How well do first-principles methods describe LaCo2Ge2 (I4/mmm)?

Lattice constant a. Calculations give 4.068 Å with DFT-PBE, 4.006 Å with DFT-PBEsol and 4.025 Å with DFT-r2SCAN. Experiment gives 4.11 Å (powder X-ray diffraction).

Debye temperature. Calculations give 370 K with DFT-r2SCAN. Experiment gives 370 K (single crystal, calorimetric, relaxation calorimetry).

Lattice constant c. Calculations give 10.49 Å with DFT-r2SCAN, 10.3 Å with DFT-PBEsol and 10.45 Å with DFT-PBE. Measurements give 10.26 Å (powder X-ray diffraction).